DFT results

At the GGA-PBEsol level, ilmenite sodium niobium oxide shows an elastic stiffness constant C44 of 28.33 GPa, a maximum phonon frequency at Γ (simulation cell) of 778.8 cm⁻¹, a Hill-averaged Poisson ratio of 0.290, a longitudinal acoustic velocity (polycrystalline average) of 5.680 km s⁻¹, a shear sound speed (polycrystalline) of 3.087 km s⁻¹ and a θD from the mean sound velocity of 438.3 K. According to PET-OMAD-S (machine-learned potential), Al2AsP (R-3m) has an elastic stiffness constant C44 of 62.15 GPa, a Hill-averaged Poisson ratio of 0.297, a longitudinal acoustic velocity (polycrystalline average) of 6.191 km s⁻¹, a shear sound speed (polycrystalline) of 3.324 km s⁻¹ and a θD from the mean sound velocity of 430.2 K. According to GGA-PBEsol, CsCl-type CaPd (Pm-3m) has an elastic stiffness constant C44 of 30.20 GPa, a Drude ħω_p (rms average over x, y and z) of 4.749 eV, a ρ0λ averaged over transport directions of 16.35 10⁻¹⁶ Ω m², a Hill-averaged Poisson ratio of 0.350, a longitudinal acoustic velocity (polycrystalline average) of 3.947 km s⁻¹ and a shear sound speed (polycrystalline) of 1.896 km s⁻¹. According to LDA, YZnPb (F4̄3m) has an elastic stiffness constant C44 of 13.97 GPa, a Hill-averaged Poisson ratio of 0.363, a longitudinal acoustic velocity (polycrystalline average) of 3.252 km s⁻¹, a shear sound speed (polycrystalline) of 1.509 km s⁻¹ and a θD from the mean sound velocity of 177.0 K. According to PET-OMAD-S (machine-learned potential), W₂Al₃ (I4/mmm) has an elastic stiffness constant C44 of 91.34 GPa and a Hill-averaged Poisson ratio of 0.383. At the PET-OMat-S (machine-learned potential) level, HfTaNb₂N₄ (P4mm) shows an elastic stiffness constant C44 of 54.28 GPa, a Hill-averaged Poisson ratio of 0.334, a longitudinal acoustic velocity (polycrystalline average) of 6.203 km s⁻¹, a shear sound speed (polycrystalline) of 3.100 km s⁻¹ and a θD from the mean sound velocity of 463.6 K. At the MACE-MPA-0 (machine-learned potential) level, TaVC₂ (P3̄m1) shows an elastic stiffness constant C44 of 169.7 GPa, a Hill-averaged Poisson ratio of 0.282, a longitudinal acoustic velocity (polycrystalline average) of 7.363 km s⁻¹, a shear sound speed (polycrystalline) of 4.058 km s⁻¹ and a θD from the mean sound velocity of 613.7 K. In the lab, ScAl3 (Pm-3m) at ambient pressure shows a Poisson's ratio of 0.201. According to GGA-PBEsol, L12 ScAl3 (Pm-3m) (at 5 GPa) has an elastic stiffness constant C44 of 90.54 GPa, a Hill-averaged Poisson ratio of 0.195, a longitudinal acoustic velocity (polycrystalline average) of 8.334 km s⁻¹, a shear sound speed (polycrystalline) of 5.133 km s⁻¹ and a θD from the mean sound velocity of 668.0 K. According to PET-OMAD-S (machine-learned potential), delafossite LaCuO₂ (R3̄m) has an elastic stiffness constant C44 of 7.97 GPa and a Hill-averaged Poisson ratio of 0.429. According to GGA-PBEsol, NaTl-type LiCd (Fd3̄m) has an elastic stiffness constant C44 of 36.50 GPa and a Hill-averaged Poisson ratio of 0.310. According to GGA-PBEsol, tetragonal palladium monoxide has an elastic stiffness constant C44 of 27.41 GPa, a Hill-averaged Poisson ratio of 0.409, a longitudinal acoustic velocity (polycrystalline average) of 5.290 km s⁻¹, a shear sound speed (polycrystalline) of 2.077 km s⁻¹ and a θD from the mean sound velocity of 303.7 K. Experimentally, Ir (Fm-3m) has a C44 of 262 GPa (fcc), a Poisson's ratio of 0.26, a longitudinal speed of sound of 5.32 km/s (polycrystal), a transverse speed of sound of 3050 m/s (fcc) and a Debye temperature of 425 K (A1). At the GGA-PBE level, face-centered cubic iridium shows an elastic stiffness constant C44 of 267.5 GPa, a Hill-averaged Poisson ratio of 0.237, a longitudinal acoustic velocity (polycrystalline average) of 5.490 km s⁻¹, a shear sound speed (polycrystalline) of 3.225 km s⁻¹ and a θD from the mean sound velocity of 437.7 K. Experimentally, ZnAu (Pm-3m) has a C44 of 66.6 GPa (single crystal, 0 K, resonant ultrasound spectroscopy). According to GGA-PBEsol, CsCl-type ZnAu has an elastic stiffness constant C44 of 57.85 GPa and a Hill-averaged Poisson ratio of 0.420. At the PET-MAD-S 1.6 (machine-learned potential) level, AgAuSn (R3m) shows an elastic stiffness constant C44 of 28.68 GPa, a Hill-averaged Poisson ratio of 0.403, a longitudinal acoustic velocity (polycrystalline average) of 2.872 km s⁻¹, a shear sound speed (polycrystalline) of 1.159 km s⁻¹ and a θD from the mean sound velocity of 143.0 K. At the GGA-PBEsol level, In₂AlAs₂Sb (I4̄m2) shows an elastic stiffness constant C44 of 33.42 GPa, a Hill-averaged Poisson ratio of 0.293, an empirically predicted hardness HV of 3.974 GPa, a longitudinal acoustic velocity (polycrystalline average) of 4.169 km s⁻¹, a shear sound speed (polycrystalline) of 2.254 km s⁻¹ and a θD from the mean sound velocity of 246.0 K. At the PET-OMAD-S (machine-learned potential) level, Nb₂TaC₃ (P3̄m1) shows an elastic stiffness constant C44 of 179.2 GPa, a Hill-averaged Poisson ratio of 0.286, a longitudinal acoustic velocity (polycrystalline average) of 6.804 km s⁻¹, a shear sound speed (polycrystalline) of 3.726 km s⁻¹ and a θD from the mean sound velocity of 556.0 K. At the GGA-PBEsol level, B1 barium monoselenide (under an applied pressure of 6 GPa) shows an elastic stiffness constant C44 of 12.09 GPa, a Hill-averaged Poisson ratio of 0.323, a longitudinal acoustic velocity (polycrystalline average) of 4.199 km s⁻¹, a shear sound speed (polycrystalline) of 2.149 km s⁻¹ and a θD from the mean sound velocity of 227.4 K. According to MACE-MPA-0 (machine-learned potential), Zr₂TaHfN₄ (P6̄m2) has an elastic stiffness constant C44 of 128.2 GPa, a Hill-averaged Poisson ratio of 0.271, a longitudinal acoustic velocity (polycrystalline average) of 6.677 km s⁻¹, a shear sound speed (polycrystalline) of 3.742 km s⁻¹ and a θD from the mean sound velocity of 547.4 K. At the PET-OMat-S+D3(BJ) (machine-learned potential) level, GaAl2P2N (I-4m2) shows an elastic stiffness constant C44 of 75.41 GPa, a Hill-averaged Poisson ratio of 0.258, an empirically predicted hardness HV of 9.251 GPa, a longitudinal acoustic velocity (polycrystalline average) of 7.430 km s⁻¹, a shear sound speed (polycrystalline) of 4.245 km s⁻¹ and a θD from the mean sound velocity of 554.4 K. According to SevenNet-0 (machine-learned potential), Zr₂HfCN₂ (P3̄m1) has an elastic stiffness constant C44 of 118.9 GPa, a Hill-averaged Poisson ratio of 0.304, a longitudinal acoustic velocity (polycrystalline average) of 6.621 km s⁻¹, a shear sound speed (polycrystalline) of 3.516 km s⁻¹ and a θD from the mean sound velocity of 505.5 K. According to GGA-PBEsol, fluorite-type PtAl2 (Fm-3m) has an elastic stiffness constant C44 of 46.93 GPa, a Hill-averaged Poisson ratio of 0.365, a longitudinal acoustic velocity (polycrystalline average) of 4.918 km s⁻¹, a shear sound speed (polycrystalline) of 2.270 km s⁻¹ and a θD from the mean sound velocity of 295.8 K. According to vdW-DF-C09, rhombohedral sodium azide (R3̄m starting geometry) has an elastic stiffness constant C44 of -8.02 GPa. According to PET-OMAD-S (machine-learned potential), CdHgS₂ (P3m1) has an elastic stiffness constant C44 of 12.44 GPa, a Hill-averaged Poisson ratio of 0.385, a longitudinal acoustic velocity (polycrystalline average) of 3.556 km s⁻¹, a shear sound speed (polycrystalline) of 1.541 km s⁻¹ and a θD from the mean sound velocity of 177.1 K. At the PET-OMAD-S (machine-learned potential) level, CdZnSe2 (P3m1) shows an elastic stiffness constant C44 of 17.46 GPa, a Hill-averaged Poisson ratio of 0.341, a longitudinal acoustic velocity (polycrystalline average) of 3.839 km s⁻¹, a shear sound speed (polycrystalline) of 1.886 km s⁻¹ and a θD from the mean sound velocity of 215.1 K. According to PET-MAD-S 1.6 (machine-learned potential), Ti₂VCN₂ (P3m1) has an elastic stiffness constant C44 of 186.1 GPa, a Hill-averaged Poisson ratio of 0.253, a longitudinal acoustic velocity (polycrystalline average) of 9.213 km s⁻¹, a shear sound speed (polycrystalline) of 5.298 km s⁻¹ and a θD from the mean sound velocity of 829.5 K. According to GGA-PBE, antifluorite dilithium telluride has an elastic stiffness constant C44 of 20.88 GPa, a Hill-averaged Poisson ratio of 0.211, a longitudinal acoustic velocity (polycrystalline average) of 3.868 km s⁻¹, a shear sound speed (polycrystalline) of 2.340 km s⁻¹ and a θD from the mean sound velocity of 270.5 K. According to PET-OMat-S (machine-learned potential), NbMoN₂ (P6₃/mmc) has an elastic stiffness constant C44 of 247.0 GPa, a Hill-averaged Poisson ratio of 0.224, a longitudinal acoustic velocity (polycrystalline average) of 8.610 km s⁻¹, a shear sound speed (polycrystalline) of 5.133 km s⁻¹ and a θD from the mean sound velocity of 770.9 K. As measured, LiCoO2 (R-3m) has a Poisson's ratio of 0.24 (pulse-echo ultrasound), a longitudinal speed of sound of 6.96 km/s (roughly, at 95% of full density, by pulse-echo ultrasound, on a textured polycrystal) and a transverse speed of sound of 4.088 km/s (polycrystal, 95% dense, ultrasonic pulse-echo). According to PET-OMAD-S (machine-learned potential), O3-lithium cobaltate has an elastic stiffness constant C44 of 50.83 GPa, a Hill-averaged Poisson ratio of 0.259, a longitudinal acoustic velocity (polycrystalline average) of 7.303 km s⁻¹, a shear sound speed (polycrystalline) of 4.166 km s⁻¹ and a θD from the mean sound velocity of 692.3 K. At the PET-OMAD-S (machine-learned potential) level, TaZr₂C₂N (P3m1) shows an elastic stiffness constant C44 of 179.9 GPa, a Hill-averaged Poisson ratio of 0.243, a longitudinal acoustic velocity (polycrystalline average) of 6.884 km s⁻¹, a shear sound speed (polycrystalline) of 4.013 km s⁻¹ and a θD from the mean sound velocity of 581.7 K. Experimentally, TiN (Fm-3m) at ambient pressure has a Poisson's ratio of 0.25, a longitudinal speed of sound of 9.4 km/s (Brillouin scattering) and a transverse speed of sound of 5.72 km/s (Brillouin scattering). Experimentally, TiN (cubic, Fm-3m) at ambient pressure has a C44 of 163 GPa. Experimentally, TiN (rock-salt (B1), Fm-3m) at ambient pressure has a Debye temperature of 636 K. According to GGA-PBEsol, rock-salt titanium mononitride (under an applied pressure of 2.5 GPa) has an elastic stiffness constant C44 of 175.6 GPa, a Hill-averaged Poisson ratio of 0.226, a longitudinal acoustic velocity (polycrystalline average) of 10.30 km s⁻¹, a shear sound speed (polycrystalline) of 6.130 km s⁻¹ and a θD from the mean sound velocity of 963.8 K. As measured, InSb (F-43m) has a longitudinal speed of sound of 3.59 km/s (293 K), a transverse speed of sound of 1.91 km/s (293 K) and a Debye temperature of 200 K (calorimetric, limit at 0 K). As measured, InSb (sphalerite, F-43m) has a Poisson's ratio of 0.27 and a Vickers hardness of 220 kgf/mm² (square pyramid, H50). At the PET-OMAD-S (machine-learned potential) level, wurtzite InSb (P63mc) shows an elastic stiffness constant C44 of 17.37 GPa, a Hill-averaged Poisson ratio of 0.315, an empirically predicted hardness HV of 2.910 GPa, a longitudinal acoustic velocity (polycrystalline average) of 3.542 km s⁻¹, a shear sound speed (polycrystalline) of 1.842 km s⁻¹ and a θD from the mean sound velocity of 188.4 K. According to MACE-MPA-0 (machine-learned potential), Rh₃Ag (P4/mmm) has an elastic stiffness constant C44 of 77.93 GPa, a Hill-averaged Poisson ratio of 0.307, a longitudinal acoustic velocity (polycrystalline average) of 4.849 km s⁻¹, a shear sound speed (polycrystalline) of 2.561 km s⁻¹ and a θD from the mean sound velocity of 345.3 K.